{"compound": "aluminum niobium oxide AlNbO4", "space_group": "Cmcm, orthorhombic", "method": "BLYP", "m_e* [m0]": 2.65}
{"compound": "Cs2LiYI6", "space_group": "Fm-3m", "system": "-1% uniaxial strain along [110]", "method": "B1WC", "calculated smallest valence-to-conduction band gap at the same k-point [eV]": 3.963, "ΔE vs. the undeformed cell [meV atom⁻¹]": 0.351, "applied uniaxial stress (σ > 0 for tension) [GPa]": -0.230}
{"compound": "ReOF4", "space_group": "C2/c, monoclinic", "method": "r2SCAN+rVV10", "bulk modulus [GPa]": 20}
{"compound": "SnGe3Pb6", "space_group": "I-4m2", "system": "-3% biaxial strain in the (001) plane", "method": "r2SCAN meta-GGA", "lattice strain Δd/d_0 of the (001) planes [%]": 3.652}
{"compound": "rubidium manganese selenide RbMnSe2", "space_group": "I-4m2, tetragonal", "method": "PBEsol+SOC", "magnetic moment [μ_B/atom]": 1.00}
{"compound": "aluminum selenide Al2Se3", "space_group": "Pna21, orthorhombic", "method": "PET-MAD-S 1.6 (machine-learned potential)", "V/N [Å^3/atom]": 22.1, "experiment": "Al2Se3 (Cc): volume 24.63 Å³/atom (diffraction)"}
{"compound": "tin platinum selenide Sn3Pt2Se10", "space_group": "P-3m1, trigonal", "system": "-1% (0001) biaxial strain", "method": "r2SCAN+D3(BJ)", "unit-cell parameter a [Å]": 3.747, "cell length c [Å]": 29.43, "crystallographic density D_x [g cm⁻³]": 7.128, "mean nearest-neighbour (NN) spacing [Å]": 2.621, "shortest Sn–neighbor distance in the first coordination shell [Å]": 2.690, "longest Sn bond length in the first coordination shell [Å]": 2.694}
{"compound": "C13H10N4Te5", "space_group": "C2", "system": "-1.5% biaxial strain in the (010) plane", "method": "r2SCAN+D3(BJ)", "V/N [Å^3/atom]": 14.5}
{"compound": "strontium titanium oxide SrTiO3", "space_group": "R3m, rhombohedral", "method": "DFT-LDA", "remark": "doubtful", "total-energy difference E − E_P4mm [meV atom⁻¹]": -0.110}
{"compound": "Cu3SbTe4", "space_group": "I-42m, tetragonal", "system": "+1% (001) biaxial strain", "method": "HSE06 hybrid DFT", "electronic density of states near the Fermi level (within about 0.2 eV) [states/eV per atom]": 0.115}
{"compound": "barium calcium selenide BaCa3Se4", "space_group": "I4/mmm, tetragonal", "method": "PET-OMAD-S (machine-learned potential)", "V/N [Å^3/atom]": 28.2}
{"compound": "MgSc3Pt2", "space_group": "P4/mmm", "method": "DFT (PBEsol)", "formation enthalpy [eV atom⁻¹]": -0.84}
{"compound": "PbTa5C3Ge3", "space_group": "P3m1, trigonal", "method": "PET-MAD-S 1.6 (machine-learned potential)", "minimum optical phonon frequency ω_min at the Γ point (imaginary modes negative) [1/cm]": -53.04}
{"compound": "Pb5SnS5Te", "space_group": "P3m1, trigonal", "system": "-0.5% (0001) biaxial strain", "method": "r2SCAN+rVV10", "ΔE vs. the undeformed cell [meV atom⁻¹]": 0.348, "mean in-plane stress (negative in compression) [GPa]": -0.349}
{"compound": "NiCu4Al2", "space_group": "R-3m", "system": "+1.6% uniaxial strain along [11-20]", "method": "r2SCAN meta-GGA", "V/N [Å^3/atom]": 12.3}
{"compound": "intermetallic MnGaAl3", "space_group": "Imma, orthorhombic", "system": "NM calculation", "method": "r2SCAN meta-GGA", "V/N [Å^3/atom]": 15.3}
{"compound": "In2AlN2As", "space_group": "P3m1, trigonal", "system": "+2% (0001) biaxial strain", "method": "GAM", "V/N [Å^3/atom]": 19.1}
{"compound": "intermetallic Fe5PtCoNi3", "space_group": "P4mm, tetragonal", "method": "PBEsol+SOC", "electronic density of states near the Fermi level (within about 0.2 eV) [states/eV per atom]": 0.861, "largest local spin magnetic moment μ_spin [μ_B]": 2.658, "maximum magnitude of the site-projected orbital moment [μ_B]": 0.088}
{"compound": "lanthanum ruthenium lead silicide LaRuPbSi", "space_group": "P21/m, monoclinic", "system": "+1% strain applied along the [010] axis", "method": "HSE06 hybrid DFT", "calculated energy gap [eV]": 0.00}
{"compound": "intermetallic MnSn6", "space_group": "Cmcm, orthorhombic", "method": "TM", "electronic density of states near the Fermi level (within about 0.4 eV) [states/eV per atom]": 0.605, "spin polarisation in the vicinity of the Fermi level [%]": -11.15, "largest local spin magnetic moment μ_spin [μ_B]": 3.580}
{"compound": "tungsten aluminum oxide WAlO4", "space_group": "C2/m, monoclinic", "system": "-1.2% (001) biaxial strain", "method": "HSE06 hybrid DFT", "calculated smallest valence-to-conduction band gap at the same k-point [eV]": 2.392, "ΔE vs. the undeformed cell [meV atom⁻¹]": 4.240, "mean in-plane stress (negative in compression) [GPa]": -5.473}
{"compound": "Hg3SeTe2", "space_group": "Cm, monoclinic", "system": "ordered variant in Cm", "method": "PET-MAD-S 1.6+D3(BJ) (machine-learned potential)", "formation enthalpy [eV atom⁻¹]": -0.20}
{"compound": "HfZrTaNbSn2", "space_group": "Ama2, orthorhombic", "method": "HSE06 hybrid DFT", "calculated energy gap [eV]": 0.00}
{"compound": "intermetallic Zn2GaIn", "space_group": "Pmma, orthorhombic", "method": "DFT-LDA", "remark": "doubtful: it includes the strain energy of another functional's geometry", "formation enthalpy [eV atom⁻¹]": 0.08}